Calculated properties

Within r²SCAN, cubic SrHfO3 in Pm-3m is found to have a volume per atom of 13.8 Å³ per atom.
scheelite-type LuO4V in No. 88 was studied in PBE+U, where its volume per atom equals 11.8 Å³ per atom. As measured, LuO4V (I41/amd) has a volume of 12.80 Å³/atom (298 K, diffraction).
the cesium magnesium bromide CsMgBr3 in No. 166 was studied in PBEsol+D3(BJ), where its volume per atom equals 29.7 Å³ per atom.
Within PET-OMat-S (machine-learned potential), Na2ZnHgAs2 in P-4m2 is found to have a volume per atom of 23.0 Å³ per atom.
Within GGA-PBEsol, Al8AsPSb6 in Amm2 is found to have a volume per atom of 27.1 Å³ per atom.
TiW4 in Fmmm was studied in EAM (force field), where its volume per atom equals 16.2 Å³ per atom.
C3HfSi2 in No. 36 was studied in GGA-PBEsol, where its volume per atom equals 11.7 Å³ per atom.
zinc-blende Si0.5Ge0.5 was studied in GFN1-xTB (tight binding), where its volume per atom equals 23.1 Å³ per atom.
Within SevenNet-0 (machine-learned potential), AlBIn3P5 in No. 8 is found to have a volume per atom of 21.5 Å³ per atom.
Within GGA-PBE, paraelectric LiNbO3 is found to have a volume per atom of 10.9 Å³ per atom. Experimentally, it has a volume of 10.29 Å³/atom (diffraction).
Within PBE+D3(BJ), KInTe2 in I4/mcm is found to have a volume per atom of 33.5 Å³ per atom. Experiment gives it a volume of 33.53 Å³/atom (diffraction).
ordered Sc0.5Al0.5N in No. 12 was studied in GGA-PBEsol, where its volume per atom equals 9.8 Å³ per atom.
ordered Al0.25In0.75P in No. 215 was studied in GGA-PBE, where its volume per atom equals 24.9 Å³ per atom.
the indium nitride InN in No. 216 was studied in GGA-PBE, where its volume per atom equals 16.1 Å³ per atom. Experimentally, InN (P63mc) has a volume of 15.39 Å³/atom (diffraction).
Within MACE-MPA-0 (machine-learned potential), the calcium zinc antimonide CaZn2Sb2 in No. 164 is found to have a volume per atom of 26.3 Å³ per atom. Experiment gives CaZn2Sb2 (P-3m1) a volume of 25.50 Å³/atom (diffraction).
Within GGA-PBEsol, CeHfN2 in P4/mmm is found to have a volume per atom of 13.4 Å³ per atom.
ordered Na0.25Li0.75H in No. 221 was studied in vdW-DF-cx, where its volume per atom equals 10.0 Å³ per atom.
Within GGA-PBE, ordered Hf0.5Ti0.5Si2 in No. 22 is found to have a volume per atom of 15.3 Å³ per atom.
Within PET-OMAD-S (machine-learned potential), GePdPtSi in No. 26 is found to have a volume per atom of 15.3 Å³ per atom.
Within SevenNet-l3i5+D3(BJ) (machine-learned potential), Bi5SbTe9 in Cm is found to have a volume per atom of 33.2 Å³ per atom.
Within PET-OMAD-S (machine-learned potential), ordered Ge0.75Sn0.25 in No. 8 is found to have a volume per atom of 25.6 Å³ per atom.
Within SevenNet-0 (machine-learned potential), ClI5Na6 in No. 12 is found to have a volume per atom of 32.5 Å³ per atom.
C2Hf3N in No. 71 was studied in GGA-PBEsol, where its volume per atom equals 11.9 Å³ per atom.
Within LDA, the indium gallium oxide InGaO3 in No. 155 is found to have a volume per atom of 11.0 Å³ per atom. Experiment gives InGaO3 (P63/mmc) a volume of 11.42 Å³/atom (diffraction).